Simulation summary

ordered Ta$_{0.5}$Nb$_{0.5}$Ru (space group P4mm), under 2 GPa
functional: PBEsol
computed bandgap: 0.00 eV

SnS$_2$ (space group I$\bar{4}$2d)
functional: PBE
computed bandgap: 1.88 eV
experimental value: SnS2 (P-3m1): band gap = 2.28 eV (single crystal, XPS and inverse photoemission)